rhombohedral Si3Mo2C2N3 (space group R3m), under 16 GPa / DFT (PBEsol) / volume: 8.3 Å³/atom
trigonal TiSnPtS6 (space group P-31c) / r²SCAN+rVV10 / computed electronic band gap: 0.82 eV
C2H6Cl5TaTe (space group Cmc21) / HSE06+D3(BJ) / volume: 17.2 Å³/atom [measured: volume 17.25 Å³/atom (100 K, diffraction)]
Cs2InBiBr6 (space group Fm-3m), +1% biaxial strain in the (001) plane / HSE06 hybrid DFT / volume: 43.0 Å³/atom
monoclinic Ba2AlSnP (space group P2_1/m) / SevenNet-0 (machine-learned potential) / lowest zone-center optical phonon frequency (negative if imaginary): 41.68 cm-1
monoclinic BiAs7S12 (space group Pm), +1.6% biaxial strain parallel to (010) / r²SCAN+D3(BJ) / computed electronic band gap: 1.12 eV
trigonal NbZrSTe3 (space group P3m1) / DFT-LDA / mean density of states in a window of roughly ±0.2 eV centred on EF: 0.745 states/eV per atom
ScMnSnN (space group P-6m2) / DFT (PBEsol) / volume: 14.7 Å³/atom
orthorhombic Co5Al3 (space group Cmmm) / r2SCAN meta-GGA / mean density of states in a window of roughly ±0.2 eV centred on EF: 0.254 states/eV per atom / degree of spin polarisation around EF: 44.95 % / maximum site-projected spin moment: 2.165 μB
epsilon-Co3N, opposite spins on successive (0001) layers / v2-sregTM / mean density of states in a window of roughly ±0.2 eV centred on EF: 0.944 states/eV per atom / maximum site-projected spin moment: 1.134 μB
tetragonal Rh2Pt2Ni3Al7 (space group P4/mmm) / HISS / volume: 12.8 Å³/atom
hexagonal Mg4CuPdGe2 (space group P-6m2), uniaxial strain ∥ [1-100]: +1% / BEEF-vdW / volume: 18.6 Å³/atom
Ba2In6Cd (space group P-3m1) / DFT-LDA (remark: doubtful: it includes the strain energy of another functional's geometry) / ΔEf: -0.41 eV atom⁻¹
tetragonal ZrIrAs (space group P4/nmm) / PET-OMat-S (machine-learned potential) / Hill-averaged shear modulus GH: 31.06 GPa / Young's modulus (Voigt–Reuss–Hill average): 86.42 GPa / c11: 163.5 GPa / c12: 145.2 GPa / c13: 95.29 GPa / c33: 192.9 GPa
tetragonal Pt4Al (space group I4/m) / EAM (force field) / Hill-averaged shear modulus GH: 60.94 GPa / Young's modulus (Voigt–Reuss–Hill average): 169.3 GPa / c11: 322.5 GPa / c12: 212.1 GPa / c13: 223.9 GPa / c33: 314.7 GPa
tetragonal CuScTe2 (space group I-42d) / HSEsol / computed smallest direct gap: 2.021 eV
rhombohedral Ga2Al5P4As3 (space group R3m) / MGGAC / mh* (harmonic average over directions): 0.380 m_e
orthorhombic TaGe2 (space group Pnma) / r2SCAN meta-GGA / mass density: 10.72 g/cm^3 / mean nearest-neighbor separation: 2.629 angstrom / unit-cell edge length a: 6.476 angstrom / b: 3.490 angstrom / length of lattice vector c: 8.941 angstrom / ⟨d⟩ from the Ta site to its 9 NNs: 2.746 angstrom [measured: TaGe2 (CrSi2 type, P6222): density 11.28 g/cm³ (pycnometric)]
monoclinic Mn2V2Se3S3 (space group Pm) / MACE-MPA-0 (machine-learned potential) (remark: without LO-TO splitting) / maximum zone-center phonon frequency (no LO-TO splitting): 350 cm-1
AgNi8CuSn2 (space group P3m1) / HISS / computed electronic band gap: 0.00 eV
cubic Ca2CdSeO6 (space group Fm-3m) / BEEF-vdW / mh* (harmonic average over directions): 1.318 m_e
cubic BaLaPt4 (space group F-43m) / PBEsol+SOC / mean density of states in a window of roughly ±0.2 eV centred on EF: 0.666 states/eV per atom
trigonal Fe2Co9Pd (space group P3m1), uniaxial strain ∥ [0001]: +1% / DFT (PBEsol) / computed electronic band gap: 0.00 eV
monoclinic C12H6N2O2S (space group P2_1/c), under 4 GPa / r²SCAN+D4 / electron effective mass m*: 3.57 m_e
tetragonal Bi2VAsO8 (space group I-4) / AM05 / volume: 12.8 Å³/atom
rhombohedral BiNiO3 (space group R3c) / DFT (PBEsol) / volume: 11.1 Å³/atom
monoclinic C2H9N11O8 (space group C2/c), under 1.5 GPa / HSE06+D3(BJ) / computed smallest direct gap: 4.673 eV / mh* (harmonic average over directions): 3.560 m_e
GeO (space group I4/m) / rev-vdW-DF2 / volume: 17.4 Å³/atom
MgCd3Te4 (space group Pm-3m) / PET-OMat-S (machine-learned potential) / ΔEf: -0.41 eV atom⁻¹
hexagonal VTe2 (space group P6_3mc), (0001) in-plane biaxial strain of +2.25%, no out-of-plane cell relaxation / HSE06 hybrid DFT / computed electronic band gap: 0.00 eV
InAlPBi (space group P3m1) / SevenNet-l3i5 (machine-learned potential) (remark: without LO-TO splitting) / maximum zone-center phonon frequency (no LO-TO splitting): 374 cm-1
ilmenite-type ZnSiO3, +3.6% [0001] uniaxial strain, lateral dimensions fixed / SOGGA / strain energy: 10.10 meV atom⁻¹ / uniaxial tensile stress (negative in compression): 9.917 GPa